layered LiCrO2: calculated and measured properties

Lattice constant c: calculated: r²SCAN 14.27 Å | lab: 14.431 Å (diffraction); 14.423 Å
Lattice constant a: calculated: r²SCAN 2.919 Å | lab: 2.905 Å (CsCl2I type); 2.895 Å (alpha-NaFeO2 type layered, hexagonal setting, powder X-ray diffraction); 2.9 Å (O3)
Curie-Weiss temperature: calculated: r²SCAN linear response -393 K | lab: -700 K; -570 K (α-NaFeO2 type); -600 K (ordered NaCl type)